Computed values

ordered SnS1.5Se0.5 (#156) / r2SCAN+rVV10 / computed energy gap 0.00 eV
Sr2ZrTiO6 (Amm2), at 6 GPa / PBEsol / computed Eg^dir 2.789 eV
B2NP (C2/m) / rev-vdW-DF2 / hole effective mass (harmonic mean over directions) 0.522 m₀
Al4P3N (#215) / GFN1-xTB (tight binding) (remark: without LO-TO splitting) / highest-frequency Γ mode without LO–TO splitting 383 cm⁻¹
ordered PbZr0.5Ti0.5O3 (#123) / r²SCAN / hole effective mass (harmonic mean over directions) 0.471 m₀
SrCa2Fe6O12 (P-6) / r²SCAN / magnetic moment per atom 0.00 μ_B/atom
Sc2Mn2N3Cl3 (#187) / r²SCAN (remark: doubtful: it includes the strain energy of another functional's geometry) / ΔEf -1.13 eV atom⁻¹
Al3As2Sb (P3m1), -1.5% uniaxial strain along [0001] / GW (G0W0@PBE) / computed Eg^dir 1.377 eV
Zr3O (#155), ε = -3% along [11-20], all other strain components zero / LDA / mean NN distance 2.200 Å / shortest bond length from Zr to its first coordination sphere 2.189 Å / maximum distance from Zr to its first-shell neighbors 2.236 Å
WSiC2 (#156), under 4 GPa / PBEsol / volume 11.3 A^3/atom
Ag2AuSn (#156), (0001) plane strained biaxially by +1.5% / PBEsol / DOS near EF (about ±0.2 eV) 0.322 states/eV per atom / average electron speed at the Fermi level 10.32 10⁵ m/s / energy difference ΔE with respect to the unstrained lattice 2.151 meV atom⁻¹ / half-trace of the in-plane stress tensor (compression negative) 1.327 GPa
ordered Ta0.5Nb1.5CN (#25), (100) plane strained biaxially by -0.75% / PBE (remark: doubtful: the k-mesh, or the interpolation on it, may be too coarse) / DOS near EF (about ±0.2 eV) 0.453 states/eV per atom
LiSb2GaSe5 (#156) / PW91 / computed energy gap 0.00 eV
ordered Zr0.75Hf0.25O2 (#115), (001) plane strained biaxially by -1% / PBEsol / electron effective mass m* 0.84 m₀
Ru3Ag (Immm) / PBE / ΔEf 0.57 eV atom⁻¹
ordered BaZr0.5Ti0.5O3 (#123), (110) plane strained biaxially by -0.5% / rigid-ion Morse (force field) / volume 13.7 A^3/atom
SrPd2As2 (#139), under 8 GPa / r²SCAN / DOS near EF (about ±0.2 eV) 0.347 states/eV per atom
SbNbTe4 (P-6m2), +2.4% uniaxial strain along [1-100], other dimensions held / PBE+D3(BJ) / DOS near EF (about ±0.2 eV) 0.880 states/eV per atom / energy difference ΔE with respect to the unstrained lattice 2.307 meV atom⁻¹ / uniaxial stress σ (positive in tension) 1.137 GPa
TiSe2 (P42/nmc), at 8 GPa / PET-MAD-S 1.6 (machine-learned potential) / volume 20.1 A^3/atom; vs measured: TiSe2 (P-3m1) at ambient pressure: volume 21.60 Å³/atom (diffraction)
LaLuTa2O8 (#5), (100) plane strained biaxially by -1.2% / PBE / computed Eg^dir 4.048 eV
Ge7Si5 (#156), (10-10) plane strained biaxially by +3% / PET-OMAD-S (machine-learned potential) / volume 22.4 A^3/atom
Li2NaAs (#225) / PBE / volume 16.8 A^3/atom
FeSi-type RuGe, (001) plane strained biaxially by +1.5% / PBEsol / mass per unit volume 10.12 g/cm³ / mean NN distance 2.452 Å / shortest bond length from Ge to its first coordination sphere 2.452 Å / maximum distance from Ge to its first-shell neighbors 3.052 Å / strain perpendicular to the (001) plane -1.639 %
Zr (Fm-3m) / EAM (force field) / volume 23.5 A^3/atom; vs measured: Zr (Im-3m): volume 23.72 Å³/atom (diffraction)
Al3PSb2 (#44), keeping the Ga3PSb2 lattice / r2SCAN+D3(BJ) / ΘD (elastic) 353.9 K
α-PbO2-type SnO2, under 6 GPa / PBE (remark: doubtful) / hole effective mass (harmonic mean over directions) 1.617 m₀
LaNiBN (#129), (100) plane strained biaxially by +1.5% / r²SCAN / computed energy gap 0.00 eV; vs measured: unstrained LaNiBN (P4/nmm): band gap 0 eV (a metal, no gap)
Ta3VO10 (Pm) / PBEsol / lowest Γ-point phonon frequency excluding acoustic modes (imaginary reported as negative) -135.6 cm⁻¹ / average high-frequency dielectric constant 5.656 / n_avg (long-wavelength limit, mean over directions) 2.378
WAl (Cmmm), on the lattice of NbAl / PBEsol / computed energy gap 0.00 eV
Ga2Al3BN6 (P3m1) / PBE / electron effective mass m* 0.29 m₀
AuScSe2 (P3m1) / PET-MAD-S 1.6 (machine-learned potential) (remark: without LO-TO splitting) / highest-frequency Γ mode without LO–TO splitting 293 cm⁻¹
ZnB4Ge (#47), keeping the ZnB4Sn lattice / PBEsol / computed energy gap 0.00 eV